Zr2Ti2N3 in C2/m was studied in r2SCAN, where its B_0 equals 220 GPa. ScBe4C2N in R3m was studied in r2SCAN, where its B_0 equals 202 GPa. Within r2SCAN, Mo3C2 in R-3c is found to have a B_0 of 312 GPa. Within r2SCAN, Zn2VN3 in Cmc21 is found to have a B_0 of 171 GPa. Within r2SCAN, NbCr2AlC2 in P63/mmc is found to have a B_0 of 178 GPa. Mg2SiO4 in P-3m1 was studied in r2SCAN, where its B_0 equals 125 GPa. Measurements on Mg2SiO4 (forsterite (α)) find a bulk modulus of 129 GPa (298 K, adiabatic). Mn13O16(PO4)2 in I4122 was studied in r2SCAN+U, where its B_0 equals 171 GPa. Within r2SCAN, Fe2Pd3CuAl6 in P-3m1 is found to have a B_0 of 149 GPa. beta-Ca2SiO4 in P21/c was studied in r2SCAN, where its B_0 equals 109 GPa. In experiments on Ca2SiO4 (P21/c), the bulk modulus is 103 GPa (powder). Within r2SCAN, Ta2WMn5Al in Imma is found to have a B_0 of 143 GPa. Within r2SCAN, ThZr3Pt4 in Pmc21 is found to have a B_0 of 161 GPa. TiGeO4 in I41/a was studied in r2SCAN, where its B_0 equals 210 GPa. Gd4MgMnCr2O12 in P-1 was studied in r2SCAN+U, where its B_0 equals 188 GPa. Within r2SCAN+U, Na3Ni2RuO6 in Fddd is found to have a B_0 of 126 GPa. Within r2SCAN, TiMn7Ni8Sb8 in F-43m is found to have a B_0 of 114 GPa. NiAs-type MgTe was studied in r2SCAN+rVV10, where its B_0 equals 52 GPa. Within PBEsol, Ti2MoFe6 in R-3m is found to have a B_0 of 212 GPa. Within PBEsol, HoIr3 in Pm-3m is found to have a B_0 of 245 GPa. TiVO4 in P2/m was studied in r2SCAN+U, where its B_0 equals 173 GPa. Within r2SCAN+rVV10, ZnInSbTe in R3m is found to have a B_0 of 47 GPa. LiCu2AsO4 in I-42m was studied in r2SCAN+U+rVV10, where its B_0 equals 96 GPa. Within r2SCAN, Ba2NbMoO6 in Fm-3m is found to have a B_0 of 172 GPa. Within r2SCAN+U+rVV10, AgCoF5 in C2/c is found to have a B_0 of 41 GPa. Zn2SnSb2Te in R3m was studied in r2SCAN+rVV10, where its B_0 equals 49 GPa. CaSn3Se4 in Pm-3m was studied in r2SCAN+rVV10, where its B_0 equals 55 GPa. Within r2SCAN+rVV10, BaCaSi in Pnma is found to have a B_0 of 34 GPa. NaAlTe2 in C2 was studied in r2SCAN, where its B_0 equals 10 GPa. Within r2SCAN, NbO2 in I41/a is found to have a B_0 of 229 GPa. When NbO2 (tetragonal, I41/a) is measured, the bulk modulus is 235.8 GPa (298 K, adiabatic, Hill average from single-crystal constants, ultrasonic pulse). Within r2SCAN+rVV10, SrAuSb in P-6m2 is found to have a B_0 of 57 GPa. Within r2SCAN, Li3Y2Fe5Te10 in C2/m is found to have a B_0 of 49 GPa. Fe3Ga2Ge in P6/mmm was studied in r2SCAN, where its B_0 equals 117 GPa. Within r2SCAN, Ti2TaFe4Ru2Ge3 in I4/mmm is found to have a B_0 of 209 GPa.